Calculated properties

* LiBaB₉O₁₅ (R3̄c): r2SCAN+D4 unit cell dimension a 10.985 Å, unit cell dimension c 17.016 Å [measured: a = 10.982, c = 17.067 Å (diffraction)]
* NdB₄ (P4/mbm): vdW-DF3-opt2 unit cell dimension a 7.210 Å, unit cell dimension c 4.102 Å [measured: a = 7.219, c = 4.102 Å (tetragonal)]
* La₃CuGeSe₇ (P6₃): LDA unit cell dimension a 10.535 Å, unit cell dimension c 6.026 Å [measured: a = 10.62 Å (hexagonal)]
* Li₄GeS₄ (Pnma): r2SCANh unit cell dimension a 14.045 Å, unit-cell edge length b 7.732 Å, unit cell dimension c 6.162 Å [measured: a = 14.034, b = 7.755, c = 6.15 Å (diffraction, on the paper's own axes)]
* orthorhombic SiP: revPBE (remark: it relaxed far from the starting structure) unit cell dimension a 3.552 Å, unit-cell edge length b 20.695 Å, unit cell dimension c 20.208 Å [measured: a = 3.526, b = 20.563, c = 13.666 Å (293 K, diffraction, on the paper's own axes)]
* sulvanite Cu₃VS₄ (P4̄3m): PBE unit cell dimension a 5.432 Å [measured: a = 5.37 Å (cubic, primitive cell)]
* Na5Al3F14 (P4/mnc): vdW-DF3-opt2 unit cell dimension a 7.001 Å, unit cell dimension c 10.428 Å [measured: a = 7.01, c = 10.41 Å (chiolite)]
* orthorhombic PdS₂: HSEsol unit cell dimension a 5.408 Å, unit-cell edge length b 5.492 Å, unit cell dimension c 7.887 Å [measured: a = 5.46, b = 5.541, c = 7.531 Å (powder, on the paper's own axes)]
* orthorhombic perovskite TbScO₃: revPBE+D3 unit cell dimension a 5.732 Å, unit-cell edge length b 7.915 Å, unit cell dimension c 5.435 Å [measured: a = 5.729, b = 7.917, c = 5.465 Å (diffraction, on the paper's own axes)]
* Y₅Sn₃ (P6₃/mcm): revPBE unit cell dimension a 9.030 Å, unit cell dimension c 6.631 Å [measured: a = 8.902, c = 6.536 Å (precipitate in Ti alloy)]
* NiTa₂O₆ (P4₂/mnm): RPBE unit cell dimension a 4.828 Å, unit cell dimension c 9.168 Å [measured: a = 4.71, c = 9.12 Å (tetragonal, FeTa2O6 type)]
* Zr₂Ga (I4/mcm): r2SCAN-L unit cell dimension a 6.710 Å, unit cell dimension c 5.429 Å [measured: a = 6.708, c = 5.437 Å (diffraction)]
* bertrandite (Be₄Si₂O₇(OH)₂): PBEsol unit cell dimension a 8.710 Å, unit-cell edge length b 15.187 Å, unit cell dimension c 4.569 Å [measured: a = 8.713, b = 15.268, c = 4.568 Å (diffraction, on the paper's own axes)]
* cubanite (CuFe₂S₃) (Pnma): PBE0 unit cell dimension a 6.307 Å, unit-cell edge length b 11.215 Å, unit cell dimension c 6.539 Å [measured: a = 6.226, b = 11.102, c = 6.455 Å (diffraction, on the paper's own axes)]
* Hf₂Au (I4/mmm): r2SCAN-L unit cell dimension a 3.237 Å, unit cell dimension c 11.742 Å [measured: a = 3.231, c = 11.606 Å (X-ray powder diffraction)]
* MnSn2 (I4/mcm): revPBE+D3 unit cell dimension a 6.519 Å, unit cell dimension c 5.321 Å [measured: a = 6.66 Å (tI12)]
* BaZnF₄ (Cmc2₁): r2SCANh unit cell dimension a 4.201 Å, unit-cell edge length b 14.481 Å, unit cell dimension c 5.815 Å [measured: a = 4.19, b = 14.518, c = 5.836 Å (50 K, diffraction, on the paper's own axes)]
* CdSb (Pbca): HSE06 unit cell dimension a 6.510 Å, unit-cell edge length b 8.349 Å, unit cell dimension c 8.659 Å [measured: a = 6.471 Å (286 K, on the paper's own axes)]
* orthorhombic LaFeO₃: r2SCAN+rVV10 unit cell dimension a 5.552 Å, unit-cell edge length b 7.826 Å, unit cell dimension c 5.534 Å [measured: a = 5.56, b = 7.85, c = 5.56 Å (orthorhombic perovskite, 300 K, Pnma setting, neutron powder diffraction, on the paper's own axes)]
* α-NiS (P63/mmc): PBE unit cell dimension a 3.450 Å, unit cell dimension c 5.190 Å [measured: a = 9.616 Å (hexagonal)]
* AuTeI (P2₁/c): AM05 (remark: it relaxed far from the starting structure) unit cell dimension a 11.647 Å, unit-cell edge length b 7.775 Å, unit cell dimension c 7.299 Å, lattice parameter β 92.51 degrees [measured: a = 7.313, b = 7.624, c = 7.255 Å (crystal structure determination, on the paper's own axes)]
* perovskite HoCoO₃: r2SCAN0 unit cell dimension a 5.339 Å, unit-cell edge length b 7.289 Å, unit cell dimension c 5.085 Å [measured: a = 5.416, b = 7.375, c = 5.144 Å (diffraction, on the paper's own axes)]
* Na2MoO4 (Fd-3m): r2SCANh unit cell dimension a 9.049 Å [measured: a = 9.108 Å (spinel, 298 K)]
* Bi₇O₅F₁₁ (C2): RPBE unit cell dimension a 13.901 Å, unit-cell edge length b 5.889 Å, unit cell dimension c 9.489 Å, lattice parameter β 96.33 degrees [measured: a = 13.524, b = 5.529, c = 9.189 Å (293 K, powder X-ray diffraction, on the paper's own axes)]
* orthorhombic Cs₂SO₄: revPBE unit cell dimension a 8.979 Å, unit-cell edge length b 6.414 Å, unit cell dimension c 11.485 Å [measured: a = 6.26 Å (oP28, on the paper's own axes)]
* FeSi-type CrSi: revPBE unit cell dimension a 4.617 Å [measured: a = 4.607 Å (cubic T^4_1, powder, XRD)]
* NaInTe₂ (I4/mcm): revPBE unit cell dimension a 8.576 Å, unit cell dimension c 7.369 Å [measured: a = 8.33, c = 7.27 Å (diffraction)]
* alpha-MnMoO₄: r2SCAN unit cell dimension a 10.479 Å, unit-cell edge length b 9.472 Å, unit cell dimension c 7.146 Å, lattice parameter β 106.75 degrees [measured: a = 10.469, b = 9.516, c = 7.143 Å (single crystal, single-crystal X-ray diffraction, on the paper's own axes)]
* Ag7PbP3S12 (P21/c): r2SCAN+D4 unit cell dimension a 10.783 Å, unit-cell edge length b 9.854 Å, unit cell dimension c 21.184 Å, lattice parameter β 118.73 degrees
* WOF4 (P-1): LDA unit cell dimension a 4.863 Å, unit-cell edge length b 8.369 Å, unit cell dimension c 8.389 Å, lattice angle α 112.61 degrees, lattice parameter β 94.10 degrees, unit cell angle ∠(a, b) 94.31 degrees
* CeAl₂ (Fd3̄m): r2SCAN0 unit cell dimension a 8.077 Å [measured: a = 8.059 Å (Cu2Mg type)]
* NaCeP2Se6 (P21/c): AM05 unit cell dimension a 12.336 Å, unit-cell edge length b 7.732 Å, unit cell dimension c 11.625 Å, lattice parameter β 112.72 degrees